{"formula": "CdHgZn2Te4", "sg": "Pm", "xc": "DFT-HSE06", "electron effective mass [m0]": 0.09}
{"formula": "Cu3Ag", "sg": "Pmmn", "xc": "PET-OMAD-S (machine-learned potential)", "wavenumber of the lowest-lying optical phonon at the Brillouin zone centre (negative if imaginary) [1/cm]": 64.87}
{"formula": "CoUSr2O6", "sg": "Fm-3m", "xc": "DFT-r2SCAN", "magnetization M [Bohr magnetons per atom]": 0.30}
{"formula": "arsenic(II) sulfide", "sg": "Cmc21", "case": "at 4.5 GPa", "xc": "rev-vdW-DF2", "average volume per atom [Å³ per atom]": 18.9, "experiment": "AsS (P21/c) at ambient pressure: volume 24.96 Å³/atom (293 K, diffraction)"}
{"formula": "NbCs2I6", "sg": "Fm-3m", "case": "-1.2% biaxial strain in the (110) plane", "xc": "DFT-PBEsol", "remark": "doubtful: a missing or small moment may come from starting with too little spin, or none", "D(E) averaged from about 0.2 eV below to about 0.2 eV above EF [states/eV per atom]": 0.947}
{"formula": "ZrHfS4", "sg": "P-3m1", "xc": "GW (G₀W₀@PBEsol)", "calculated minimum vertical band gap [eV]": 2.490}
{"formula": "germanium disulphide", "sg": "P42/nmc", "xc": "r2SCAN+D3(BJ)", "bulk modulus [GPa]": 34, "experiment": "GeS2 (amorphous): bulk modulus 13.5 GPa"}
{"formula": "CrTi4N4", "sg": "I4/m", "xc": "BEEF-vdW", "D(E) averaged from about 0.2 eV below to about 0.2 eV above EF [states/eV per atom]": 0.414, "spin polarisation in the vicinity of the Fermi level [%]": -19.41, "highest spin moment of any atom [Bohr magnetons]": 1.279}
{"formula": "NiAuF6", "sg": "P3", "xc": "HISS", "calculated energy gap [eV]": 0.00}
{"formula": "TiGaCr3Se8", "sg": "R3m", "case": "spins 120° order", "xc": "AM05", "calculated minimum vertical band gap [eV]": 0.407}
{"formula": "C18H12N4", "sg": "P-1", "case": "at 0.5 GPa", "xc": "rVV10", "remark": "doubtful", "directionally averaged hole effective mass (harmonic mean) [m0]": 0.663}
{"formula": "TcCsCl6", "sg": "R-3m", "xc": "DFT-PBEsol", "average volume per atom [Å³ per atom]": 28.4}
{"formula": "Au3CuRb4O8", "sg": "Cm", "xc": "DFT-PBEsol", "remark": "doubtful: two programs disagree under PBEsol", "calculated energy gap [eV]": 0.65}
{"formula": "CdBa2B2O6", "sg": "R-3m", "xc": "SOGGA", "directionally averaged hole effective mass (harmonic mean) [m0]": 1.361}
{"formula": "InAgSTe", "sg": "R3m", "xc": "DFT-PBEsol", "remark": "doubtful", "average Fermi velocity [10⁵ m/s]": 2.889}
{"formula": "Sn2Ir", "sg": "Fm-3m", "case": "+1.6% biaxial strain in the (001) plane, other dimensions held", "xc": "HSEsol", "D(E) averaged from about 0.2 eV below to about 0.2 eV above EF [states/eV per atom]": 0.373, "average Fermi velocity [10⁵ m/s]": 8.596}
{"formula": "Os3W", "sg": "Pmmn", "xc": "SG4", "D(E) averaged from about 0.2 eV below to about 0.2 eV above EF [states/eV per atom]": 0.787}
{"formula": "MnCaBaO4", "sg": "I4mm", "xc": "PBEsol+U", "calculated energy gap [eV]": 0.61}
{"formula": "Zn3STe2", "sg": "P3m1", "xc": "GAM", "electron effective mass [m0]": 0.12}
{"formula": "CsBrF2", "sg": "R-3m", "xc": "DFT-PBEsol", "electron effective mass [m0]": 1.17}
{"formula": "Ga2B2N3As", "sg": "Imm2", "xc": "r2SCAN+rVV10", "remark": "doubtful", "electron effective mass [m0]": 0.82}
{"formula": "MgP4O8", "sg": "P-1", "xc": "MACE-MPA-0 (machine-learned potential)", "formation energy from the elements [eV atom⁻¹]": -1.62}
{"formula": "Ni4Mo", "sg": "I4/m", "case": "-2% biaxial strain in the (110) plane", "xc": "DFT-r2SCAN", "unit-cell edge length c [Å]": 3.452, "theoretical density [g cm⁻³]": 9.867, "average nearest-neighbor distance [Å]": 2.457, "shortest bond length from Mo to its first coordination sphere [Å]": 2.474, "maximum distance from Mo to its first-shell neighbors [Å]": 2.570, "out-of-plane strain normal to (110) [%]": 2.171, "experiment": "unstrained Ni4Mo (β, tetragonal, I4/m): a = 5.683, c = 3.592 Å"}
{"formula": "tantalum(IV) selenide", "sg": "Fmm2", "case": "+2% biaxial strain in the (010) plane", "xc": "optB86b-vdW", "D(E) averaged from about 0.2 eV below to about 0.2 eV above EF [states/eV per atom]": 0.864, "average Fermi velocity [10⁵ m/s]": 2.531}